Computed values

| Crystal | Symmetry | Case | Method | Calculated electronic band gap [eV] | measured |
|---|---|---|---|---|---|
| Tl₂HgSb₂Te₅ | R3m | start: r²SCAN | GW (G0W0 from r2SCAN) | 0.86 | - |
| CsRu(PO4)2 | C2/m | - | r2SCAN | 1.00 | - |
| K₂Se₃ | Pnma | - | DD-r2SCANH with spin-orbit coupling | 2.16 | - |
| rhombohedral Bi₂Te₃ | R3̄m | - | r2SCAN+D4 | 0.76 | band gap 0.15 eV (rhombohedral tetradymite, spectroscopy) |